{"formula": "Fe3Pt2Ni3 intermetallic", "sg": "Pmmm", "case": "ε_biax = +1% in the (010) plane", "xc": "DFT-PBEsol", "lattice parameter a [angstrom]": 3.669, "lattice parameter b [angstrom]": 3.626, "unit-cell edge length c [angstrom]": 7.302, "ρ [g/cm3]": 12.54, "average nearest-neighbor distance ⟨dNN⟩ [angstrom]": 2.571, "minimum first-shell distance around Pt [angstrom]": 2.566}
{"formula": "scandium gallium nitride Sc2GaN3", "sg": "P-3m1", "case": "ε_biax = -1% in the (0001) plane", "xc": "DFT-PBEsol", "remark": "without LO-TO splitting", "maximum zone-center phonon frequency (no LO-TO splitting) [cm^-1]": 663}
{"formula": "lithium gallium vanadium oxide LiGaV2O7", "sg": "C2", "xc": "PBE+U", "lattice parameter a [angstrom]": 7.014, "lattice parameter b [angstrom]": 8.248, "unit-cell edge length c [angstrom]": 4.901, "∠(a, c) of the conventional cell [°]": 105.5}
{"formula": "chromium iron germanide Cr3Fe3Ge2", "sg": "Amm2", "xc": "DFT-PBE", "net magnetic moment μ [μB/atom]": 0.76}
{"formula": "Ga7AlP3As5", "sg": "Cm", "xc": "r²SCAN+D3(BJ)", "theoretical E_gap [eV]": 1.47}
{"formula": "Br2Cl3F3", "sg": "Cm", "xc": "PET-MAD-S 1.6+D3(BJ) (machine-learned potential)", "incompressibility [GPa]": 15}
{"formula": "cubic potassium metatantalate", "xc": "DFT-PBE", "theoretical E_gap [eV]": 2.24, "expt.": "band gap 3.5 eV (perovskite)"}
{"formula": "face-centered cubic elemental tantalum", "xc": "vdW-DF", "atomic volume [Å3/atom]": 19.1, "expt.": "Ta (P-421m): volume 18.34 Å³/atom (diffraction)"}
{"formula": "aluminum gallium nitride AlGaN2", "sg": "P4/mmm", "case": "in the ScGaN2 lattice", "xc": "DFT-PBEsol", "average nearest-neighbor distance ⟨dNN⟩ [angstrom]": 2.179, "average distance from the Al site to its 6 nearest neighbors [angstrom]": 2.185}
{"formula": "CaAu2In intermetallic", "sg": "Fm-3m", "xc": "PET-OMAD-S (machine-learned potential)", "remark": "without LO-TO splitting", "maximum zone-center phonon frequency (no LO-TO splitting) [cm^-1]": 204}
{"formula": "Bi4Sb2Te9", "case": "two-dimensional crystal", "xc": "r²SCAN+D3(BJ)", "remark": "doubtful", "ionisation energy [eV]": 5.31}
{"formula": "magnesium zinc oxide Mg3Zn5O8", "sg": "Cm", "xc": "DFT (LDA)", "hole effective mass (harmonic mean over directions) [mₑ]": 0.670}
{"formula": "Ba2AlTaO6 (barium aluminum tantalate)", "sg": "P4/mmm", "xc": "DFT-PBE", "remark": "doubtful", "CBM effective mass [mₑ]": 0.43}
{"formula": "PtPdSe3S", "sg": "P21", "case": "-1.5% uniaxial strain along [010]", "xc": "HSE06@PBE", "theoretical minimum vertical band gap [eV]": 1.589}
{"formula": "aluminum gallium tungsten oxide Al3Ga3WO12", "sg": "R3", "xc": "DFT-PBE", "hole effective mass (harmonic mean over directions) [mₑ]": 2.221}
{"formula": "La2NiSi3", "sg": "P-6m2", "xc": "DFT-PBEsol", "atomic volume [Å3/atom]": 20.3}
{"formula": "strontium calcium zirconium oxide SrCaZr2O6", "sg": "P4/mmm", "xc": "SCAN", "formation energy [eV per atom]": -3.56}
{"formula": "lithium iron aluminum oxide LiFe2Al3O8", "sg": "R3m", "xc": "PBE+U", "lattice parameter a [angstrom]": 5.764, "unit-cell edge length c [angstrom]": 14.38}
{"formula": "vanadium iron bromide VFeBr6", "case": "two-dimensional crystal, biaxial strain ε∥ = +0.8%", "xc": "DFT-PBEsol", "remark": "not the ground state", "average nearest-neighbor distance ⟨dNN⟩ [angstrom]": 2.494, "geometric thickness (center to center of the outermost atoms) [angstrom]": 2.863, "minimum first-shell distance around Br [angstrom]": 2.489, "distance from bromine to the furthest atom in its first coordination sphere [angstrom]": 2.534}
{"formula": "CsCl-type ErZn", "case": "+1% axial strain in the [110] direction", "xc": "DFT-PBE", "theoretical E_gap [eV]": 0.00}
{"formula": "HfWS4", "sg": "C2/m", "xc": "rev-vdW-DF2", "ρ [g/cm3]": 6.977, "average nearest-neighbor distance ⟨dNN⟩ [angstrom]": 2.458, "lattice parameter a [angstrom]": 13.06, "lattice parameter b [angstrom]": 3.384, "unit-cell edge length c [angstrom]": 5.896, "∠(a, c) of the conventional cell [°]": 116.3}
{"formula": "1T-hafnium(IV) sulfide", "sg": "P-3m1", "case": "ε_biax = +2% in the (0001) plane", "xc": "HSE06@PBE", "theoretical E_gap [eV]": 1.87, "expt.": "unstrained HfS2 (P-3m1): band gap 2.0 eV (indirect)"}
{"formula": "K2Zn3P2Br2", "sg": "Ima2", "xc": "RPBE", "remark": "doubtful: it includes the strain energy of another functional's geometry", "formation energy [eV per atom]": -0.83}
{"formula": "SnSiC2", "sg": "P3m1", "xc": "PET-MAD-S 1.6 (machine-learned potential)", "incompressibility [GPa]": 173}
{"formula": "magnesium zinc oxide MgZn5O6", "sg": "Cm", "xc": "SevenNet-0 (machine-learned potential)", "formation energy [eV per atom]": -1.67}
{"formula": "Ga4Te2SeS", "sg": "P3m1", "xc": "SevenNet-l3i5+D3(BJ) (machine-learned potential)", "atomic volume [Å3/atom]": 27.1}
{"formula": "barium chromium oxide BaCrO2", "sg": "P4/mmm", "case": "ε_biax = -2% in the (001) plane", "xc": "PET-OMat-S (machine-learned potential)", "energy difference ΔE with respect to the unstrained lattice [meV/atom]": 11.12, "avg. in-plane stress (+ = tension) [GPa]": -5.505}
{"formula": "silver antimonide Ag3Sb", "sg": "P-6m2", "xc": "DFT-PBEsol", "density of states within about 0.2 eV of the Fermi energy [states/eV per atom]": 0.341}
{"formula": "Li2ClF", "sg": "P4/mmm", "xc": "HSE06@PBE", "theoretical E_gap [eV]": 7.92}
{"formula": "MgCl2 (anhydrous magnesium chloride)", "sg": "P42/mnm", "xc": "DFT-r2SCAN", "atomic volume [Å3/atom]": 21.7, "expt.": "MgCl2 (P-3m1): volume 22.68 Å³/atom (diffraction)"}
{"formula": "GaAl intermetallic", "sg": "R-3m", "case": "ε_biax = -3% in the (0001) plane", "xc": "PET-OMAD-S (machine-learned potential)", "lowest zone-center optical phonon frequency (negative if imaginary) [cm^-1]": 80.52}
{"formula": "tetragonal silicon(IV) sulfide", "sg": "I-42d", "xc": "MACE-MPA-0+D3(BJ) (machine-learned potential)", "atomic volume [Å3/atom]": 21.5, "expt.": "volume 21.34 Å³/atom (diffraction)"}